Simulation summary

## rock-salt SrS (Fm3̄m, No. 225)
revPBE+D3(BJ) results
calculated electronic band gap: 2.51 eV
expt.: band gap = 4.32 eV (an indirect gap, at an unstated temperature)

## Te (P3₁21, No. 152)
HSE06 results
calculated electronic band gap: 0.76 eV
expt.: band gap = 0.33 eV

## InGaScN₃ (P2₁, No. 4)
r2SCAN results
calculated electronic band gap: 2.69 eV

## Sc3InN4 (Pmmm)
HSE06 results
calculated electronic band gap: 1.61 eV

## In₂AlN₃ (Imm2, No. 44), (010) slab, 15.2 Å film
HSE06@PBE results
calculated electronic band gap: 1.58 eV

## Cs₃AgO (P6₃/mmc, No. 194)
PBE0 results
calculated electronic band gap: 2.98 eV

## MoSeTe (P-3m1), sheet, 3 layers
PBE0@PBE results
calculated electronic band gap: 1.63 eV

## GeCrTe₃ (R3̄, No. 148)
r2SCAN+rVV10 results
calculated electronic band gap: 0.53 eV
expt.: band gap = 0.6 eV (indirect, approximate)